compound, space group, case, observed, method, result
Fr2CoO3, C2/m, -, -, r2SCAN+U, density 6.50 g/cm3; formation energy with respect to competing phases 20 meV per atom
Cs₂RbCoF₆, "Fm3̄m, no. 225", -, -, r2SCAN+U, ΔEf -2.75 eV atom⁻¹
K₂Tl₂Ni₃Cl₁₀, "I4/mmm, no. 139", -, -, r2SCAN+U, ΔEf -1.33 eV atom⁻¹
Mg₃MoRhH₁₅, "R3, no. 146", spin polarization neglected, -, r²SCAN, ΔEf -0.20 eV atom⁻¹
sulfurous oxychloride, "P2₁/c, no. 14", -, -, HSE06, computed bandgap energy 4.88 eV
Mg₃(O₂)₄, "R3̄m, no. 166", -, -, r²SCAN, ΔEf -1.39 eV atom⁻¹
Fe3V2O8, C2/m, -, -, r²SCAN, density 4.67 g/cm3; formation energy with respect to competing phases 54 meV per atom; atomization energy per atom 5.59 eV atom⁻¹; DOS at the Fermi level 0.28 per eV per atom
NaZn₄As₃, "R3m, no. 160", -, "NaZn4As3 (R-3m): volume 20.61 Å³/atom (200 K, diffraction)", r²SCAN, volume per atom 20.5 Å3/atom
MoBeB, "Pnma, no. 62", -, -, r²SCAN, shear modulus μ 180 GPa; Young modulus 437 GPa
NaFeS₂, "I4̄2d, no. 122", -, -, r²SCAN, ΔEf -0.81 eV atom⁻¹
CaMgO2, Fd-3m, -, -, r2SCAN+U, density 3.48 g/cm3
Ti₂FeCoSb₂, "P4̄m2, no. 115", -, -, PBE, density 7.25 g/cm3; formation energy with respect to competing phases 8 meV per atom; atomization energy per atom 4.82 eV atom⁻¹; DOS at the Fermi level 0.83 per eV per atom
TaNi2P, Pnma, -, -, r²SCAN, density 11.15 g/cm3; formation energy with respect to competing phases 31 meV per atom; atomization energy per atom 5.79 eV atom⁻¹; DOS at the Fermi level 0.34 per eV per atom
VPoCl₆, "R3, no. 146", -, -, r2SCAN+U, volume per atom 28.7 Å3/atom
Mg₅O₄Te, "P4/nmm, no. 129", -, -, HSE06, computed bandgap energy 2.01 eV
CdAlBTe₄, "I4̄, no. 82", -, -, HSEsol, ΔEf -0.26 eV atom⁻¹
Cs₂TlTaS₄, "Cmc2₁, no. 36", -, -, r2SCAN+rVV10, volume per atom 33.2 Å3/atom
MnCoB₈, "P2₁2₁2, no. 18", -, -, r²SCAN, net spin moment 0.25 μB per atom
LuUF₆, "P2₁/m, no. 11", -, -, r²SCAN, ΔEf -4.18 eV atom⁻¹
Tl3SbS3, R3m, -, -, PBE, ΔEf -0.35 eV atom⁻¹
YCo₂, "I4₁/amd, no. 141", -, "YCo2 (amorphous): saturation moment per atom 1.07 μB (approximate, moment per Co atom)", r²SCAN, maximum on-site magnetic moment 1.50 Bohr magnetons; magnetisation μ0M 0.50 T; modulus of the electron spin polarization P(EF) 38 %; ferromagnetic stabilization energy relative to the lowest competing magnetic order 25.9 meV per magnetic atom
CsPt₃In₄, "P4/mmm, no. 123", spin polarization neglected, -, r²SCAN, volume per atom 26.5 Å3/atom
RbTiCl₃, "Cmcm, no. 63", -, RbTiCl3 (phase not stated): formation enthalpy -246.6 kcal/mol, r2SCAN+rVV10, ΔEf -2.09 eV atom⁻¹
Lu2CuSe3Cl, P3m1, -, -, r2SCAN+rVV10, volume per atom 23.9 Å3/atom